DFT results

CoP (cobalt monophosphide) (space group P6$_3$/mmc, #194) by LAK => density of states within about 0.2 eV of the Fermi energy 0.507 states/eV per atom, avg. Fermi velocity v$_F$ 5.337 10⁵ m/s
AsAlN2 (space group P3m1), on the lattice of InAlN2 by PET-OMat-S (machine-learned potential) => elastic constant C$_{11}$ 92.56 GPa, elastic constant C$_{12}$ 73.15 GPa, elastic constant C$_{13}$ 27.84 GPa, elastic constant C$_{33}$ 92.99 GPa, elastic constant C$_{44}$ -17.95 GPa
Th5Sb3 (space group P63/mcm) by DFT-PBEsol => lowest q = 0 optical phonon frequency ν$_{opt}$ (minus sign if imaginary) 36.47 1/cm
Ga2AlP3 (space group C222), -1.5% biaxial strain in the (010) plane by PET-OMAD-S (machine-learned potential) => atomic volume 19.9 Å³/atom
C15 CaIr2 (space group Fd-3m) by PET-OMat-S (machine-learned potential) => B$_0$ 166 GPa
MoWSe$_4$ (space group Pmma, #51), +0.5% biaxial strain parallel to (001) by HSE06@PBE => theoretical E$_g$^dir 1.534 eV [observed: unstrained MoWSe4 (alloy, P63/mmc): smallest direct gap 1.6 eV (80 K, reflectance)]
SnSi$_6$C$_7$ (space group R3m, #160), -1% biaxial strain parallel to (11-20) by MACE-MPA-0 (machine-learned potential) => strain energy 3.317 meV atom⁻¹, mean in-plane normal stress in the tension-positive convention -4.757 GPa
MoWV$_2$Te$_8$ (space group P3m1, #156), +1% biaxial strain in (0001), no Poisson relaxation by DFT-PBE => density of states within about 0.4 eV of the Fermi energy 0.291 states/eV per atom, spin polarization near the Fermi level -11.33 %, maximum spin magnetic moment on a single atom 1.267 μ_B
SnSi2O6 (space group C2), +1% uniaxial strain along [001] by rev-vdW-DF2 => theoretical band-gap energy 3.21 eV
FeGaAg$_2$Te$_4$ (space group I-4, #82), in the unit cell of Ag$_2$GaAlTe$_4$ by DFT (LDA) => density of states within about 0.2 eV of the Fermi energy 0.671 states/eV per atom, spin polarization near the Fermi level -14.16 %, maximum spin magnetic moment on a single atom 2.719 μ_B
PtZrS$_4$, sheet, in-plane uniaxial ε = +2%, ⊥ shortest lattice translation, other dimensions kept constant by DFT-PBE => CBM depth below vacuum 5.31 eV
Mg$_2$GeSe$_6$S, sheet by DFT-PBE => CBM depth below vacuum 4.59 eV
Mg$_4$GeSiO$_8$ (space group P3m1, #156), +3% biaxial strain parallel to (0001) by DFT-PBE => strain along the (0001) plane normal -1.052 %
PbSe (lead selenide), sheet by DFT-HSE06 => ionisation energy 4.64 eV
PbCsCl$_2$Br (space group P4/mmm, #123) by revPBE => effective mass of electrons 0.22 mₑ
MoN (molybdenum mononitride) (space group P6$_3$/mmc, #194), +0.8% biaxial strain parallel to (0001) by DFT-r2SCAN => density of states within about 0.2 eV of the Fermi energy 0.369 states/eV per atom, strain energy 2.857 meV atom⁻¹, mean in-plane normal stress in the tension-positive convention 5.622 GPa
ScC$_2$ (space group P6/mmm, #191) by DFT-r2SCAN => density of states within about 0.2 eV of the Fermi energy 0.316 states/eV per atom, avg. Fermi velocity v$_F$ 6.907 10⁵ m/s
Al$_2$ScLaO$_6$ (space group P4/mmm, #123) by DFT-PBE => effective mass of electrons 0.81 mₑ
PtO$_2$ (platinum dioxide), sheet by optB88-vdW => in-plane ⟨Y$_{2D}$⟩ 131.5 N/m
BiInPt$_6$ (space group P4/mmm, #123) by SevenNet-0 (machine-learned potential) => atomic volume 17.4 Å³/atom
Ni$_3$Pt$_2$Fe$_3$ (space group Pmmm, #47) by DFT-r2SCAN => net spin moment 1.55 μ_B/atom
Sn$_3$CuAu$_2$ (space group C2/m, #12) by DFT (LDA) => density of states within about 0.4 eV of the Fermi energy 0.387 states/eV per atom
Ca8MnGe2O14 (space group Imm2) by DFT-r2SCAN => net spin moment 0.12 μ_B/atom
LiBiO$_3$ (lithium bismuthate) (space group P2$_1$/c, #14) by PET-MAD-S 1.6 (machine-learned potential) (remark: without LO-TO splitting) => ω$_{max}$(Γ) 708 1/cm
Al$_2$PAs (space group P3m1, #156), uniaxial strain ∥ [0001]: -1% by DFT-PBE => atomic volume 22.1 Å³/atom
K5RbS6 (space group Amm2, orthorhombic), biaxial ε_∥ = -4.5%, (100) plane by DFT-PBE => lowest q = 0 optical phonon frequency ν$_{opt}$ (minus sign if imaginary) 72.25 1/cm, direction-averaged optical dielectric constant 3.112
LaLiGa3 (space group I-4m2) by DFT (LDA) => atomic volume 18.8 Å³/atom
HfZrO$_4$ (space group I-4m2, #119), +3% biaxial strain parallel to (001) by DFT-r2SCAN => theoretical band-gap energy 4.28 eV
NiSi (nickel monosilicide) (space group Pmmn, #59), +1.2% biaxial strain parallel to (100) by SCAN => density of states within about 0.2 eV of the Fermi energy 0.254 states/eV per atom, avg. Fermi velocity v$_F$ 6.066 10⁵ m/s
Al$_2$GaInSc$_8$N$_{12}$ (space group P-1, #2) by DFT-HSE06 => theoretical band-gap energy 1.87 eV
HgZnMgTe$_3$ (space group Imm2, #44), -1% biaxial strain parallel to (001) by DFT-PBEsol => effective mass of electrons 0.07 mₑ
SbO2 (space group P42/mnm) by DFT-PBEsol => density of states within about 0.2 eV of the Fermi energy 0.323 states/eV per atom